{"formula": "Ga₂AlP₂As", "sg": "P3m1, no. 156", "case": "substitutional magnesium impurity at the aluminum site (Mg(Al)), 1 out of 4", "xc": "DFT-r2SCAN", "a-axis lattice constant [Å]": 3.903, "unit cell dimension c [Å]": 9.715, "average nearest-neighbor distance at the 4-coordinate dopant site [Å]": 2.522, "relative change in mean atomic volume [%]": 1.129}
{"formula": "Cu", "sg": "Fm-3m", "experiment": "a = 3.608 Å (fcc, polycrystal, electrodeposited, 99.8% pure)", "xc": "DFT-PBEsol", "a-axis lattice constant [Å]": 3.579}
{"formula": "LiIO3", "sg": "P63", "experiment": "a = 5.481 Å, density = 4.502 g/cm³ (305 K)", "xc": "DFT-PBEsol", "a-axis lattice constant [Å]": 5.399, "unit cell dimension c [Å]": 5.041, "volumetric mass density [g/cm³]": 4.746, "average distance from each atom to its closest neighbor [Å]": 1.896, "closest atom–atom distance [Å]": 1.854}
{"formula": "GaAl₂As₃", "sg": "I-4m2, no. 119", "case": "substitutional sulfur impurity at the arsenic site (S(As)) (next to 2 Al and 2 Ga), with 16.7% sulfur", "xc": "DFT-PBE", "a-axis lattice constant [Å]": 4.061, "unit cell dimension c [Å]": 17.14, "average nearest-neighbor distance at the 4-coordinate dopant site [Å]": 2.483, "relative change in mean atomic volume [%]": -0.289}
{"formula": "Ti₂Pt₂GeSi", "sg": "P-4m2, no. 115", "case": "substitutional tantalum impurity at the titanium site (Ta(Ti)) (site 1 of 2), biaxial ε∥ = -0.75% on (001), 25% Ta", "xc": "DFT-PBEsol", "a-axis lattice constant [Å]": 4.124, "unit cell dimension c [Å]": 6.014, "average nearest-neighbor distance at the 4-coordinate dopant site [Å]": 2.534, "relative change in mean atomic volume [%]": 1.235}
{"formula": "MgZnGe₂O₆", "sg": "R3, no. 146", "xc": "DFT-PBE", "a-axis lattice constant [Å]": 5.025, "unit cell dimension c [Å]": 14.01, "volumetric mass density [g/cm³]": 5.380, "average distance from each atom to its closest neighbor [Å]": 1.923, "average distance from Ge to its 6 nearest neighbors [Å]": 1.933}
{"formula": "Ca₂PbF₆", "sg": "P-3m1, no. 164", "xc": "DFT-PBE", "a-axis lattice constant [Å]": 4.017, "unit cell dimension c [Å]": 9.840, "volumetric mass density [g/cm³]": 4.846, "average distance from each atom to its closest neighbor [Å]": 2.387, "closest atom–atom distance [Å]": 2.330}
{"formula": "Bi₃InS₃Se₃", "sg": "Cm, no. 8", "xc": "PBE+D3(BJ)", "a-axis lattice constant [Å]": 6.980, "length of lattice vector b [Å]": 4.038, "unit cell dimension c [Å]": 18.59}
{"formula": "Y₂Sc₃N₅", "sg": "C2/m, no. 12", "xc": "DFT-PBEsol", "a-axis lattice constant [Å]": 10.33, "length of lattice vector b [Å]": 4.653, "unit cell dimension c [Å]": 7.317, "volumetric mass density [g/cm³]": 5.093, "average distance from each atom to its closest neighbor [Å]": 2.255, "average distance from Y to its 6 nearest neighbors [Å]": 2.355}
{"formula": "CdZnO₂", "sg": "P3m1, no. 156", "xc": "DFT-PBEsol", "a-axis lattice constant [Å]": 3.379, "unit cell dimension c [Å]": 5.637}
{"formula": "Cs₂ReCl₆", "sg": "Fm-3m, no. 225", "experiment": "a = 10.258 Å (290 K, powder X-ray diffraction)", "xc": "DFT-r2SCAN", "a-axis lattice constant [Å]": 10.35}
{"formula": "Mg4Zn3O7", "sg": "R-3m", "xc": "DFT-PBE", "a-axis lattice constant [Å]": 3.031, "unit cell dimension c [Å]": 52.02}
{"formula": "Rb2ClI", "sg": "P4/mmm", "case": "Te substituting for Cl, 1 in 8", "xc": "DFT-PBEsol", "a-axis lattice constant [Å]": 4.190, "unit cell dimension c [Å]": 8.223, "average nearest-neighbor distance at the 8-coordinate dopant site [Å]": 3.641, "relative change in mean atomic volume [%]": 2.588}
{"formula": "Sc₂AlN₃", "sg": "Immm, no. 71", "xc": "DFT-PBE", "a-axis lattice constant [Å]": 3.083, "length of lattice vector b [Å]": 4.453, "unit cell dimension c [Å]": 9.223, "volumetric mass density [g/cm³]": 4.169, "average distance from each atom to its closest neighbor [Å]": 2.141, "closest atom–atom distance [Å]": 2.109}
{"formula": "Pb₂ZrTiO₆", "sg": "P4mm, no. 99", "case": "substitutional copper impurity at the lead site (Cu(Pb)) (site 2 of 2), 1 out of 6", "xc": "DFT-PBEsol", "a-axis lattice constant [Å]": 3.972, "unit cell dimension c [Å]": 8.534, "average nearest-neighbor distance at the 4-coordinate dopant site [Å]": 1.969, "relative change in mean atomic volume [%]": 0.383}
{"formula": "AlAs", "case": "(10-10) film, about 14 Å thick", "xc": "DFT-PBEsol", "a-axis lattice constant [Å]": 4.011, "length of lattice vector b [Å]": 6.591, "average distance from each atom to its closest neighbor [Å]": 2.432, "z_max − z_min of the atomic positions [Å]": 12.07}